DFT results

* SrZnGa in P63/mmc: r2SCAN meta-GGA volume 25.0 Å3/atom
* ZrTiFe4 in No. 216: r2SCAN meta-GGA magnetization M 1.15 μB per atom
* RbPdCl3 in No. 221: r2SCAN+rVV10 E_form -1.41 eV/atom
* Tl in P63/mmc, no spin: r2SCAN meta-GGA mass density 11.28 g/cm^3, cohesive energy per atom 2.08 eV/atom, total density of states (TDOS) at E_F 0.41 per eV per atom [observed: Tl (hcp, P63/mmc): cohesive energy 182.2 kJ/mol (sublimation enthalpy at 298 K); Tl (α, hexagonal, P63/mmc): density 11.85 g/cm³ (293 K)]
* BC2N in No. 160: DFT (PBE) volume 5.9 Å3/atom
* MgTiNi2Sb2 in I-42d: HSE06 hybrid DFT theoretical VBM–CBM gap 0.54 eV [observed: MgTiNi2Sb2 (alloy, F-43m): band gap 0.22 eV (thermal activation of electrical conductivity)]
* strontium iodate (Sr(IO3)2) in No. 147: HSE06+D3 theoretical smallest direct band-gap energy E_g,dir 5.85 eV, mass density 5.06 g/cm^3 [observed: Sr(IO3)2 (P-1): density 5.045 g/cm³ (288 K)]
* Cs2AgRhCl6 in No. 225: DFT (PBE) E_form -1.20 eV/atom
* Co4I3Br9 in No. 155: r2SCAN+rVV10 mass density 4.28 g/cm^3, energy above the convex hull of competing phases 119 meV atom⁻¹, cohesive energy per atom 2.69 eV/atom
* LiFe4CrO8 in No. 12: r2SCAN+U largest local moment 3.95 μ_B, saturation magnetization 0.24 T, energy gain of the FM state over the most stable alternative spin configuration -225 meV per magnetic atom [observed: Li0.5Fe2Cr0.5O4 (alloy, spinel): saturation moment per atom 0.231 μB]
* Li2Cu3Zn in No. 166: r2SCAN meta-GGA magnetization M 0.00 μB per atom
* V2IBr3 in No. 7: r2SCAN meta-GGA volume 26.6 Å3/atom
* caesium dichloroiodide (CsICl2) in No. 123: HSE06 hybrid DFT theoretical smallest direct band-gap energy E_g,dir 2.74 eV
* RbSiF5 in No. 139: r2SCAN+rVV10 E_form -3.39 eV/atom
* Mn2FeCl6 in No. 12: r2SCAN+U volume 23.8 Å3/atom
* beryllium fluoride (BeF2) in No. 119: r2SCAN meta-GGA E_form -3.49 eV/atom [observed: BeF2 (phase not stated): formation enthalpy -1011 kJ/mol (298 K)]
* terlinguaite (Hg2OCl): HSE06 hybrid DFT volume 21.1 Å3/atom [observed: volume 20.13 Å³/atom (diffraction)]
* Heusler Pd2TiAl in No. 225: DFT (PBE) mass density 7.81 g/cm^3, energy above the convex hull of competing phases -28 meV atom⁻¹, cohesive energy per atom 4.79 eV/atom, total density of states (TDOS) at E_F 0.90 per eV per atom
* HfTa3VC5 in Cm, no spin: r2SCAN meta-GGA theoretical VBM–CBM gap 0.00 eV
* Ba3Tc3As2O12 in No. 157: r2SCAN meta-GGA mass density 6.02 g/cm^3, energy above the convex hull of competing phases 131 meV atom⁻¹, cohesive energy per atom 5.27 eV/atom
* KZnSb in No. 194: r2SCAN+rVV10 mass density 4.12 g/cm^3, energy above the convex hull of competing phases -99 meV atom⁻¹, cohesive energy per atom 2.30 eV/atom
* Ca2Pd2In in No. 127: r2SCAN meta-GGA E_form -0.71 eV/atom
* U2Si in Pnma: r2SCAN meta-GGA E_form -0.28 eV/atom
* SrPu2O6 in P3112: r2SCAN meta-GGA E_form -3.13 eV/atom
* LuHf2TaO8 in No. 1: DD-r2SCANH with spin-orbit coupling difference between the lowest direct and fundamental band gaps (E_dir − E_g) in DD-r2SCANH 0.09 eV
* Dion–Jacobson layered perovskite rubidium calcium tantalate: HSE06 hybrid DFT theoretical smallest direct band-gap energy E_g,dir 4.05 eV
* LiYSe2 in No. 166: DFT (PBE) magnetization M 0.00 μB per atom
* Ba4LaSbSe4 in No. 129: DFT (PBE) volume 36.5 Å3/atom
* YIrPtGa2 in No. 129, non-spin-polarized: DFT (PBE) shear elastic modulus 28 GPa, elastic modulus (E) 79 GPa
* Y2InGe2 in No. 127: r2SCAN meta-GGA volume 22.8 Å3/atom
* Li2AgCuF6 in R-3: r2SCAN meta-GGA magnetization M 0.00 μB per atom
* SrH3BO4 in R3: a learned potential, which relaxed it where DFT didn't volume after relaxation with a machine-learning potential only 9.24 Å3/atom, ML-potential formation energy at its own relaxed geometry -2.089 eV/atom, MLIP E_hull (MLIP-relaxed structure) 64 meV atom⁻¹